First-principles data

TaCrN (P31m), (10-10) surface, 17.5 Å film; LDA; electronic density of states near the Fermi level (within about 0.2 eV): 0.766 states/eV per atom
(10-10) HfN surface (P63/mmc, No. 194), 5.4 Å thick film; PBEsol (remark: doubtful: the average over energy may be far from the value at the Fermi level itself, and can even change the other way); electronic density of states near the Fermi level (within about 0.2 eV): 0.490 states/eV per atom
(100) ThCuPO surface (P4/nmm, No. 129), 5.8 Å thick film; r2SCAN+D4; electronic density of states near the Fermi level (within about 0.2 eV): 0.213 states/eV per atom
(001) MnNi2 surface (I41/amd, No. 141), 5.4 Å thick film; r2SCAN; electronic density of states near the Fermi level (within about 0.2 eV): 0.877 states/eV per atom; maximum spin magnetic moment on a single atom: 3.926 μ_B
(001) Sc3Hf2N4 surface (C2/m, No. 12), 20.2 Å thick film; PBEsol; electronic density of states near the Fermi level (within about 0.2 eV): 0.415 states/eV per atom
Zr5Ru4Cu (P4/mmm, No. 123); PBEsol; electronic density of states near the Fermi level (within about 0.2 eV): 0.483 states/eV per atom; modulus of rigidity (Hill average): 73.39 GPa; E_Hill: 193.8 GPa; stiffness matrix element C11: 316.8 GPa; stiffness matrix element C12: 119.1 GPa; stiffness matrix element C13: 119.5 GPa
ZrAuAl2 (Cmcm), (010) surface, 15.3 Å film; r2SCAN; electronic density of states near the Fermi level (within about 0.2 eV): 0.576 states/eV per atom
(110) Zr5Rh4Cu surface (P4/mmm, No. 123), 9.3 Å thick film; PBEsol; electronic density of states near the Fermi level (within about 0.2 eV): 0.836 states/eV per atom
(11-20) TiWN2 surface (P3m1, No. 156), 4.6 Å thick film; PBEsol; electronic density of states near the Fermi level (within about 0.2 eV): 0.457 states/eV per atom
NdCuGa3 (I4mm, No. 107); HSE06; electronic density of states near the Fermi level (within about 0.2 eV): 0.228 states/eV per atom; electron spin polarization in an energy window around E_F: -5.10 %; maximum spin magnetic moment on a single atom: 3.049 μ_B [observed: ordered moment = 2.13 μB (single crystal, for Nd, 0.3 K, single-crystal neutron diffraction)]
Th2Pd2In (P4/mbm, No. 127); PBEsol; electronic density of states near the Fermi level (within about 0.2 eV): 0.750 states/eV per atom; modulus of rigidity (Hill average): 35.99 GPa; E_Hill: 97.58 GPa; stiffness matrix element C11: 150.1 GPa; stiffness matrix element C12: 82.56 GPa; stiffness matrix element C13: 100.2 GPa
LaIr2In2 (I4/mmm), (100) surface, 6.4 Å film; PBEsol; electronic density of states near the Fermi level (within about 0.2 eV): 0.810 states/eV per atom
ZrPd2Au (I4/mmm, No. 139); HSE06; electronic density of states near the Fermi level (within about 0.2 eV): 0.281 states/eV per atom; Fermi velocity averaged over the Fermi surface: 6.911 10⁵ m/s
(10-10) Ta4W5 surface (P-3m1, No. 164), 3.9 Å thick film; PBEsol (remark: doubtful); electronic density of states near the Fermi level (within about 0.2 eV): 1.195 states/eV per atom
(11-20) Mo2CoNiSi2 surface (R3m, No. 160), 7.7 Å thick film; LDA; electronic density of states near the Fermi level (within about 0.2 eV): 0.946 states/eV per atom
(10-10) HfNi3Ge2 surface (P63/mmc, No. 194), 10.5 Å thick film; PBEsol; electronic density of states near the Fermi level (within about 0.2 eV): 0.607 states/eV per atom